Ta3RhFe2Al3 (P-62m), on the lattice of Hf3RhFe2Al3 | LDA+SOC | electronic DOS in a window of about ±0.2 eV centered on the Fermi energy: 0.665 states/eV per atom | largest atomic spin magnetic moment: 0.184 Bohr magnetons | largest single-atom μ_orb (magnitude): 0.014 Bohr magnetons
W2Nb3Ni (Pmmm) | WC | electronic DOS in a window of about ±0.2 eV centered on the Fermi energy: 0.873 states/eV per atom
NbMoMgC (P-3m1) | MS0 | electronic DOS in a window of about ±0.2 eV centered on the Fermi energy: 0.598 states/eV per atom
TaVCN (R-3m) | r²SCAN | electronic DOS in a window of about ±0.2 eV centered on the Fermi energy: 0.379 states/eV per atom
ZrFe5B2 (Immm), spins ferromagnetic | r²SCAN | electronic DOS in a window of about ±0.2 eV centered on the Fermi energy: 0.332 states/eV per atom | spin polarisation of the electronic states near the Fermi level: 3.25 % | largest atomic spin magnetic moment: 2.443 Bohr magnetons
Nb3TaRu4 (P4/mmm) | LDA (VWN) | electronic DOS in a window of about ±0.2 eV centered on the Fermi energy: 0.901 states/eV per atom
Y2PdGe (P2_1/m) | GGA-PBEsol | electronic DOS in a window of about ±0.2 eV centered on the Fermi energy: 0.431 states/eV per atom
CrB-type yttrium monosilicide, +1.5% shear strain between [001] and [010] | AM05 | electronic DOS in a window of about ±0.2 eV centered on the Fermi energy: 0.542 states/eV per atom | avg. Fermi velocity vF: 4.240 10⁵ m/s
Mn2Co4GeSb (P4/mmm) | HSE06 | electronic DOS in a window of about ±0.2 eV centered on the Fermi energy: 0.239 states/eV per atom | spin polarisation of the electronic states near the Fermi level: 27.43 % | largest atomic spin magnetic moment: 3.776 Bohr magnetons
CuIr7 (Fm-3m), -2% biaxial strain in the (001) plane | OFR2 (remark: doubtful: the average over energy may be far from the value at the Fermi level itself, and can even change the other way) | electronic DOS in a window of about ±0.2 eV centered on the Fermi energy: 1.290 states/eV per atom
Au3Cd4 (I4/mmm) | GGA-PBEsol | electronic DOS in a window of about ±0.2 eV centered on the Fermi energy: 0.296 states/eV per atom
TaMnNi5Rh (Pmmm), -1.6% uniaxial strain along [010] | vdW-DF-C09 | electronic DOS in a window of about ±0.2 eV centered on the Fermi energy: 0.815 states/eV per atom | spin polarisation of the electronic states near the Fermi level: 2.99 % | largest atomic spin magnetic moment: 3.265 Bohr magnetons
Ti4O5 (I4/m), +3% uniaxial strain along [001], other dimensions held | r²SCAN | electronic DOS in a window of about ±0.2 eV centered on the Fermi energy: 0.405 states/eV per atom | energy relative to the unstrained structure: 12.67 meV/atom | stress along the uniaxial loading direction (positive for tension): 12.87 GPa
Zr2PdMn3Al2 (P3m1), spins ferromagnetic | MS0 | electronic DOS in a window of about ±0.2 eV centered on the Fermi energy: 0.463 states/eV per atom | spin polarisation of the electronic states near the Fermi level: -33.43 % | largest atomic spin magnetic moment: 3.786 Bohr magnetons
NiAs-type titanium monoselenide, at 3 GPa | rSCAN | electronic DOS in a window of about ±0.2 eV centered on the Fermi energy: 0.572 states/eV per atom | avg. Fermi velocity vF: 2.472 10⁵ m/s
Zn2VSe4 (I-4) | OFR2 | electronic DOS in a window of about ±0.2 eV centered on the Fermi energy: 0.377 states/eV per atom | spin polarisation of the electronic states near the Fermi level: 100 % | largest atomic spin magnetic moment: 1.145 Bohr magnetons
CsCo2Se2 (I4/mmm) | HSE06 | electronic DOS in a window of about ±0.2 eV centered on the Fermi energy: 0.262 states/eV per atom | spin polarisation of the electronic states near the Fermi level: -47.35 % | largest atomic spin magnetic moment: 2.270 Bohr magnetons; vs experiment: ordered moment 0.772 μB (single crystal, for Co, 10 K, single-crystal neutron diffraction)
Ir2CoNiAl4 (P4/mmm) | WC | electronic DOS in a window of about ±0.2 eV centered on the Fermi energy: 0.391 states/eV per atom
Hf2SSe3 (Fmm2) | r2SCAN+rVV10 | electronic DOS in a window of about ±0.2 eV centered on the Fermi energy: 0.445 states/eV per atom
CaCdGa3 (I-4m2) | r2SCAN+SOC | electronic DOS in a window of about ±0.2 eV centered on the Fermi energy: 0.204 states/eV per atom
La2In2Ge2O (I4/mmm), on the lattice of La2Y2Ge2O | HSE06 | electronic DOS in a window of about ±0.2 eV centered on the Fermi energy: 0.334 states/eV per atom
Ti2Co2Cu2PbAl (P-4m2) | GGA-PBEsol | electronic DOS in a window of about ±0.2 eV centered on the Fermi energy: 0.610 states/eV per atom
TaNbRh6 (P4/mmm), -4.5% biaxial strain in the (001) plane, other dimensions held | GGA-PBEsol | electronic DOS in a window of about ±0.2 eV centered on the Fermi energy: 0.475 states/eV per atom | energy relative to the unstrained structure: 138.7 meV/atom | half-trace of the in-plane stress tensor (compression negative): -38.40 GPa
BaPtN (P4_2/mmc), +6.75% shear strain between [100] and [001] | r²SCAN | electronic DOS in a window of about ±0.2 eV centered on the Fermi energy: 0.285 states/eV per atom | energy relative to the unstrained structure: 9.934 meV/atom | shear stress: 2.244 GPa